| Crystal | Symmetry | System | experiment | Theory | Remark | Result |
|---|---|---|---|---|---|---|
| AgMg2Sr | P4/mmm | - | - | PBEsol | - | D(E) averaged from about 0.4 eV below to about 0.4 eV above E_F 0.577 states/eV per atom |
| MgScAlO4 | R3m | (11-20) surface, 8.2 Å film | - | PBE | - | surface energy γ 1.18 J m⁻² |
| Zn2MgSe3 | P3m1 | Cd at the Zn position (site 2 of 2), 1 in 8 | - | r2SCAN | - | unit cell dimension a 4.097 Å; c 10.06 Å; mean dopant–neighbour distance over the 4 closest atoms 2.631 Å; volume change per atom 2.085 % |
| Rb2N2O3S3 | Pm | - | - | AM05 | - | V/N 23.2 Å³/atom |
| Ge3Si | P3m1 | B at the Si position (site 1 of 2), 1 in 8 | - | PBE | - | unit cell dimension a 3.971 Å; c 13.08 Å; mean dopant–neighbour distance over the 4 closest atoms 2.183 Å; volume change per atom -2.659 % |
| Sn2SeTe | R-3m | - | - | PBEsol | - | unit cell dimension a 4.331 Å; c 21.13 Å |
| SnSi7C8 | Cm | Sb at the Si position (site 5 of 7), 1 in 14 | - | r2SCAN | - | calculated maximum gap around the Fermi energy 1.881 eV; calculated energy of the lowest unoccupied state relative to the highest occupied state 0.000 eV |
| fluorite-type niobium dihydride | Fm-3m | neutral Nb vacancy defect, 48-atom cell, Nb-rich | - | PBE | - | formation enthalpy 1.51 eV |
| Ga2NAs | P3m1 | - | - | PBE | - | unit cell dimension a 3.653 Å; c 12.03 Å |
| 1T-VTe2 | P-3m1 | sheet, 3 layers | VTe2 (P-3m1): work function 4.7 eV (film, 1 layer, (001) face, 300 K, synchrotron photoemission) | PBE | - | work function φ 4.55 eV |
| RhTiCl6 | C2 | isolated sheet, 2 layers | - | LDA | - | E_vac − E_CBM 5.40 eV |
| Mo2Ti2CN | I-4m2 | (100) face, 4.2 Å film | - | PBEsol | - | surface energy γ 2.09 J m⁻² |
| Pt2GeSi | Pmn2_1 | (100) face, 3.6 Å film | - | LDA | - | D(E) averaged from about 0.2 eV below to about 0.2 eV above E_F 0.494 states/eV per atom |
| zinc metasilicate | C2/m | - | ZnSiO3 (orthorhombic, Pbca): formation enthalpy -1232 kJ/mol | WC | doubtful: it includes the strain energy of another functional's geometry | enthalpy of formation -2.19 eV atom⁻¹ |
| Ni3Sn4 | C2/m | (001) surface, 5.1 Å film | - | LDA | - | work function φ 4.46 eV |
| Al | - | (10-10) film, about 7 Å thick, with Ag for the outermost Al | - | PBE | doubtful | D(E) averaged from about 0.2 eV below to about 0.2 eV above E_F 0.408 states/eV per atom |
| K2CdZnBi2 | P-6m2 | (11-20) surface, 7.2 Å film | - | HSE06 | - | E_vac − E_CBM 3.29 eV |
| MoWB | P3m1 | neutral B vacancy defect, 27-atom cell | - | PBEsol | - | D(E) averaged from about 0.4 eV below to about 0.4 eV above E_F 0.502 states/eV per atom |
| InZn2CuSe4 | I-42m | - | - | PBEsol | - | unit cell dimension a 5.701 Å; c 11.43 Å |
| Al3Cu4Ru3 | Pm | - | - | LDA | - | D(E) averaged from about 0.4 eV below to about 0.4 eV above E_F 0.587 states/eV per atom |
| In2Ga2AlP5 | R3m | (11-20) surface, 8.0 Å film | - | r2SCAN | doubtful: it includes the strain energy of another functional's geometry | surface energy γ 0.77 J m⁻² |
| Sn3GeSi2N8 | Pm | - | - | MS2 | - | calculated E_g 1.20 eV |
| Cu2Ni2Ru | C2/m | - | - | PBEsol | - | unit cell dimension a 7.950 Å; b 3.547 Å; c 5.660 Å; ρ 10.01 g cm⁻³; mean nearest-neighbor separation 2.491 Å; β angle of the conventional unit cell 134.1 degrees |
| A15 Nb3Pb | Pm-3n | neutral H interstitial, 32-atom cell, Pb-rich | - | SCAN | doubtful: it includes the strain energy of another functional's geometry | formation enthalpy -0.23 eV |